First-principles data

Formula  Space group  Case  Theory  Remark  Calculated band gap [eV]  experimental value
SnBr$_2$  C2/m  -0.75% axial strain in the [100] direction  DD-PBE0+SOC  -  2.6  unstrained SnBr2 (Pnma): band gap = 3.4 eV (powder, 300 K, diffuse reflectance)
ordered Si$_{0.5}$Ge$_{0.5}$  P$\bar{3}$m1  -  DFT (LDA)  doubtful: the gap is so narrow that the bands may be crossed or inverted  0.1  Si0.5Ge0.5 (alloy, amorphous): optical gap = 1.45 eV (film, hydrogenated a-Si,Ge:H, about 50 at.% Ge, glow discharge, Tauc plot)
ordered Cs$_{0.25}$K$_{0.75}$H  I4/mmm  +1.6% isotropic strain within the (001) plane  DFT-HSE06  -  3.6  -
cristobalite-type AlPO$_4$  I$\bar{4}$  -2% isotropic strain within the (001) plane  r2SCAN+rVV10  -  6.6  unstrained AlPO4 (phase not stated): optical gap = 8.1 eV
Ta3Pt  Pm-3n  -  HISS+SOC  -  0.0  band gap = 0 eV (A15, a metal, no gap)
TiRhCuGa  F-43m  -  BEEF-vdW  -  0.0  -
ordered Hg$_{0.25}$Zn$_{0.75}$Te  R3m  -  DD-RSH-CAM  -  1.4  -
ordered In$_{0.25}$Ga$_{0.75}$As  Pm  fixed InGa$_3$P$_4$ cell  revPBE0  -  2.1  In0.25Ga0.75As (alloy, F-43m): band gap = 1.18 eV (film, strained on GaAs, optical measurement)
SrBi$_2$ZrO$_6$  R3  at a pressure of 2 GPa  AM05  -  3.1  -
AlB$_3$P$_2$As$_2$  P3m1  -  HSEsol  -  0.0  -
Sr$_2$Nb$_2$O$_7$  C2/m  -  CAM-B3LYP  -  8.8  Sr2Nb2O7 (layered perovskite, Cmc21): band gap = 4.0 eV
AgBC4N4  P-43m  -1% uniaxial strain along [001]  HISS  -  6.7  -